NiPt$_5$ [Cmmm]
functional: r2SCAN
magnetisation μ$_{0M}$: 0.29 T
degree of spin polarisation at the Fermi energy: -14 %

Fe$_2$Ge$_7$U$_3$ [Cmmm]
functional: r2SCAN
magnetisation μ$_{0M}$: 0.24 T
degree of spin polarisation at the Fermi energy: 55 %
experimental value: net moment = 0.275 μB/atom (at 2 K, by magnetisation measurements, on a single crystal)

IrSc$_3$Te$_2$Zr$_3$ [P$\bar{6}$2m]
functional: r2SCAN
magnetisation μ$_{0M}$: 0.042 T
degree of spin polarisation at the Fermi energy: 27 %

BFe$_6$P$_2$ [P$\bar{6}$2m]
functional: r2SCAN
magnetisation μ$_{0M}$: 1.53 T
degree of spin polarisation at the Fermi energy: -58 %